Calculated properties

Q: What does GGA-PBEsol give for tetragonal Al7N2P5 (I-4m2, #119) (remark: doubtful)?
A: The k at 589 nm is 0.207.

Experiment gives ScSb (Fm-3m) a volume of 25.14 Å³/atom (diffraction).
Task: estimate the r²SCAN result for rock-salt ScSb.
Answer: mean atomic volume 25.5 Å³ per atom